- WS2, sheet, +4% biaxial strain in its plane: HSE06 ionization energy 6.1 eV
- Co2GeS2Se (space group P21), -2.4% biaxial strain in the (010) plane: PET-OMat-S (machine-learned potential) volume 14 Å³/atom
- MgMnSSe (space group Pmm2): LDA (remark: not the ground state) net moment 1.2 μB/atom
- Fe3CoNi8 (space group Pmmm), -3.6% biaxial strain in the (001) plane, other dimensions held: PBEsol calculated band gap 0.0 eV
- TaNbSe5 (space group Pmn21): PBE energy of formation -0.5 eV/atom
- CuAl2O2S2 (space group Imma): PBE (remark: doubtful: it includes the strain energy of another functional's geometry) energy of formation -1.4 eV/atom
- Cd2BeS2Se (space group Imm2): PBEsol volume 22 Å³/atom
- Pt2Pd3Ge2Sn3 (space group P3m1), at 6 GPa: r2SCAN change in volume -5.245 %
- Ti2N2ClBr (space group Pmm2): HSE06 calculated band gap 1.6 eV
- wurtzite AlN, -0.75% biaxial strain in the (0001) plane: LAK calculated smallest direct gap 5.521 eV; vs measured: unstrained AlN (wurtzite, P63mc): band gap = 6.2 eV (300 K, direct)
- pyrophanite (MnTiO3), -1.5% biaxial strain in the (0001) plane: PBEsol (remark: doubtful) energy relative to the unstrained cell 5.313 meV/atom
- marcasite-type RuP2 (space group Pnnm), +1% uniaxial strain along [100]: r2SCAN longest distance from Ru to its first shell of neighbours 2.379 Å, mean transverse strain -0.283 %
- B2 TiRh: PBEsol density of states within about 0.2 eV of the Fermi level 1.401 states/eV per atom, mean Fermi velocity 3.509 10⁵ m/s
- cubic perovskite CsCaCl3 (space group Pm-3m), -1.5% biaxial strain in the (110) plane: HSEsol calculated band gap 6.5 eV
- half-Heusler LaPtBi: r2SCAN volume 28 Å³/atom
- Al (space group Fm-3m): PBEsol elastic constant C44 38.82 GPa; vs measured: C44 = 28.5 GPa (single crystal, 293 K, ultrasonic)
- MoSeTe (space group R3m): rev-vdW-DF2 energy of formation -0.4 eV/atom
- epsilon-Ag3Sn (space group Pmmn): LDA (remark: doubtful: it includes the strain energy of another functional's geometry) energy of formation 0.0 eV/atom; vs measured: formation enthalpy = -16.7 kJ/mol (ε, 298 K, nominal composition Ag0.744Sn0.256, tin solution calorimetry)
- YSc2InN4 (space group Cm), +1.5% uniaxial strain along [100]: PBEsol longest distance from Sc to its first shell of neighbours 2.390 Å, mean transverse strain -0.297 %
- Au2PbPSb (space group Amm2): PBEsol volume 25 Å³/atom
- A15 Cr3Si: MACE-MPA-0 (machine-learned potential) volume 11 Å³/atom; vs measured: volume = 11.81 Å³/atom (diffraction)
- Pb3Sn2Se2Te3 (space group I4mm): PET-MAD-S 1.6 (machine-learned potential) volume 32 Å³/atom
- Ba2ZrNbO6 (space group P4/mmm): vdW-DF-C09 calculated band gap 0.0 eV
- Hf3CrC2N2 (space group P4mm): MACE-MPA-0 (machine-learned potential) bulk modulus 242 GPa